Experiment gives LaTe (Fm-3m) a = 6.429 Å (diffraction). Calculations on NaCl-type LaTe with r2SCAN+D3 yield a cell length a of 6.457 angstrom.
In the lab, LiInS2 (Pna21) shows a = 6.887, b = 8.05, c = 6.474 Å (diffraction, on the paper's own axes). Calculations on LiInS2 [Pna21] with r2SCAN+D3 yield a cell length a of 6.891 angstrom, a unit cell dimension b of 8.033 angstrom and a unit-cell parameter c of 6.479 angstrom.
As measured, Ag8GeS6 (Pna21) has a = 15.147, b = 7.469, c = 10.584 Å (powder X-ray diffraction, on the paper's own axes). With DFT (r2SCAN), we obtain for argyrodite Ag8GeS6 a cell length a of 15.201 angstrom, a unit cell dimension b of 7.482 angstrom and a unit-cell parameter c of 10.625 angstrom.
In the lab, K2AgVS4 (Fddd) shows a = 5.807, b = 12.939, c = 22.296 Å (diffraction, on the paper's own axes). With PBE+U, we obtain for potassium silver vanadium sulfide (K2AgVS4) [Fddd] a cell length a of 5.841 angstrom, a unit cell dimension b of 13.255 angstrom and a unit-cell parameter c of 22.691 angstrom.
In experiments on PbBi2S4 (Pnma), a = 11.742, b = 4.081, c = 14.522 Å (diffraction, on the paper's own axes). With revPBE, we obtain for PbBi2S4 [Pnma] (remark: it relaxed far from the starting structure) a cell length a of 12.755 angstrom, a unit cell dimension b of 4.093 angstrom and a unit-cell parameter c of 15.119 angstrom.
As measured, NbFe2 (P63/mmc) has a = 4.843, c = 7.9 Å (300 K, powder XRD). With DFT (PBEsol), we obtain for hexagonal Laves phase NbFe2 a cell length a of 4.705 angstrom and a unit-cell parameter c of 7.740 angstrom.
In experiments on FeI2 (P-3m1), a = 4.04, c = 6.75 Å (CdI2 type). Calculations on FeI2 [P-3m1] with revPBE (remark: it relaxed far from the starting structure) yield a cell length a of 4.089 angstrom and a unit-cell parameter c of 9.472 angstrom.
Experiment gives GaN (F-43m) a = 4.52 Å (β). Calculations on cubic GaN with hybrid DFT (HSE06) yield a cell length a of 4.498 angstrom.
Experimentally, Cu2MnAl (Fm-3m) has a = 5.9 Å. With r2SCAN0, we obtain for Cu2MnAl Heusler alloy [Fm-3m] a cell length a of 5.999 angstrom.
As measured, Ba4Ru3O10 (Cmce) has a = 5.776, b = 13.271, c = 13.083 Å (single crystal, 295 K, single-crystal X-ray diffraction, on the paper's own axes). Calculations on barium ruthenium oxide (Ba4Ru3O10) [Cmce] with r2SCANh yield a cell length a of 5.772 angstrom, a unit cell dimension b of 13.247 angstrom and a unit-cell parameter c of 13.054 angstrom.
Measurements on FeGe2 (I4/mcm) find a = 5.899 Å (CuAl2 type). Calculations on iron germanide (FeGe2) [I4/mcm] with HSE06+D3 yield a cell length a of 5.886 angstrom and a unit-cell parameter c of 4.872 angstrom.
Experiment gives Cu6Sn5 (C2/c) a = 11.022, b = 7.282, c = 9.827 Å (on the paper's own axes). With LAK, we obtain for the Cu-Sn compound Cu6Sn5 [C2/c] a cell length a of 11.241 angstrom, a unit cell dimension b of 7.443 angstrom, a unit-cell parameter c of 10.053 angstrom and a β of 98.57 deg.